Simulation summary

formula & space group & theory & remark & result & experiment \\
\hline
LaBrClF & R3m & DFT-HSE06 & - & calculated smallest direct gap 5.56 eV; calculated SOC-corrected band gap 5.22 eV; calculated minimum vertical band gap in the presence of SOC 5.38 eV & - \\
PtTeBr2 & P-1 & DFT-HSE06 & - & calculated smallest direct gap 1.52 eV; calculated SOC-corrected band gap 1.12 eV; calculated minimum vertical band gap in the presence of SOC 1.46 eV & - \\
Fr$_2$P$_3$ & Fmmm & r²SCAN+rVV10 & - & calculated smallest direct gap 0.96 eV; calculated SOC-corrected band gap 0.97 eV; calculated minimum vertical band gap in the presence of SOC 0.97 eV & - \\
CsCuF$_6$ & R$\bar{3}$m & DFT-HSE06 & - & calculated smallest direct gap 2.76 eV; calculated SOC-corrected band gap 2.68 eV & - \\
C$_9$H$_{13}$NO$_6$ & P2$_1$ & r²SCAN+rVV10 & - & calculated smallest direct gap 5.70 eV & - \\
Li2SrNpCl8 & P2/m & r²SCAN+rVV10 & - & calculated smallest direct gap 1.73 eV; calculated SOC-corrected band gap 1.51 eV & - \\
CrNbVO$_6$ & P4$_2$nm & DFT-HSE06 & - & calculated smallest direct gap 2.38 eV & - \\
Na$_2$ZrGeO$_5$ & P2$_1$/c & DFT-HSE06 & - & calculated smallest direct gap 5.22 eV; calculated SOC-corrected band gap 5.22 eV & - \\
Th$_2$NBr$_3$ & C2/m & DFT-HSE06 & - & calculated smallest direct gap 0.85 eV; calculated SOC-corrected band gap 0.74 eV & - \\
C$_{12}$H$_{10}$Cu$_3$N$_{36}$O$_2$ & P$\bar{1}$ & r²SCAN+rVV10 & - & calculated smallest direct gap 1.54 eV & - \\
NaNbTe2 & P63/mmc & DFT-HSE06 & - & calculated smallest direct gap 1.17 eV; calculated SOC-corrected band gap 0.77 eV; calculated minimum vertical band gap in the presence of SOC 1.02 eV & - \\
CuPO$_3$ & R$\bar{3}$ & DFT-HSE06 & - & calculated smallest direct gap 3.73 eV; calculated SOC-corrected band gap 3.58 eV & - \\
C$_4$H$_4$F$_3$LiO$_6$S & P2$_1$/c & r²SCAN+rVV10 & - & calculated smallest direct gap 6.78 eV & - \\
C$_{16}$H$_{12}$FNO$_5$S & P$\bar{1}$ & DFT-HSE06 & - & calculated smallest direct gap 4.48 eV; calculated SOC-corrected band gap 4.44 eV & - \\
Na$_2$CuPd$_2$O$_6$ & C2/m & DFT-HSE06 & - & calculated smallest direct gap 2.65 eV & - \\
CaDyCuTe$_3$ & P2$_1$/m & DFT-HSE06 & 4f levels left out & calculated smallest direct gap 1.05 eV; calculated SOC-corrected band gap 0.93 eV; calculated minimum vertical band gap in the presence of SOC 0.95 eV & - \\
double perovskite Ba$_2$DySbO$_6$ & - & DFT-r2SCAN & 4f levels left out & calculated smallest direct gap 4.67 eV; calculated SOC-corrected band gap 4.67 eV; calculated minimum vertical band gap in the presence of SOC 4.67 eV & band gap 4.52 eV (UV-Vis reflectance) \\
Tl2CeGeSe4 & P2/m & r²SCAN+rVV10 & - & calculated smallest direct gap 0.35 eV; calculated SOC-corrected band gap 0.21 eV & - \\
NaCaMn3Si5O14(OH) & P-1 & DFT-HSE06 & - & calculated smallest direct gap 4.60 eV & - \\
RbFeCl3·2H2O & Pcca & r²SCAN+U & - & calculated smallest direct gap 3.38 eV & - \\
Ba$_2$WS$_5$ & I4mm & DFT-HSE06 & - & calculated smallest direct gap 1.50 eV; calculated SOC-corrected band gap 1.20 eV; calculated minimum vertical band gap in the presence of SOC 1.51 eV & - \\
NaGdPd2F8 & I422 & DFT-HSE06 & - & calculated smallest direct gap 3.36 eV & - \\
YbAg$_3$Cl$_6$ & P$\bar{1}$ & DFT-HSE06 & - & calculated smallest direct gap 2.21 eV & - \\
C$_{15}$H$_{13}$ClO$_5$ & P$\bar{1}$ & DFT-HSE06 & - & calculated smallest direct gap 3.25 eV; calculated SOC-corrected band gap 3.22 eV & - \\
Sr$_2$ZnTeO$_6$ & C2/m & GW (G₀W₀@r²SCAN) & - & calculated smallest direct gap 4.11 eV; QP weight at the VBM 0.78; quasiparticle renormalization factor Z at the CBM 0.83; calculated SOC-corrected band gap 4.11 eV; calculated minimum vertical band gap in the presence of SOC 4.11 eV & band gap 4.14 eV (powder, 298 K, diffuse reflectance) \\
HgFeCl$_{14}$ & C2 & DFT-HSE06 & - & calculated smallest direct gap 1.12 eV; calculated SOC-corrected band gap 1.11 eV & - \\
K$_2$Tl$_3$NpO$_6$ & C2/m & DFT-HSE06 & - & calculated smallest direct gap 2.19 eV; calculated SOC-corrected band gap 1.96 eV; calculated minimum vertical band gap in the presence of SOC 1.96 eV & - \\
CeMgSbN & P4/nmm & DFT-HSE06 & - & calculated smallest direct gap 0.77 eV; calculated SOC-corrected band gap 0.52 eV; calculated minimum vertical band gap in the presence of SOC 0.52 eV & - \\
LiCu$_3$HfSe$_4$ & P$\bar{4}$3m & DFT-r2SCAN & - & calculated smallest direct gap 1.99 eV; calculated SOC-corrected band gap 1.95 eV & - \\
MgV$_2$O$_2$F$_6$ & C2 & DFT-HSE06 & - & calculated smallest direct gap 3.27 eV & - \\
Sr3Pt2O6 & C2/c & DFT-HSE06 & - & calculated smallest direct gap 3.60 eV; calculated SOC-corrected band gap 3.55 eV; calculated minimum vertical band gap in the presence of SOC 3.55 eV & - \\
RbLuNiO3 & Cmcm & DFT-HSE06 & - & calculated smallest direct gap 3.53 eV & - \\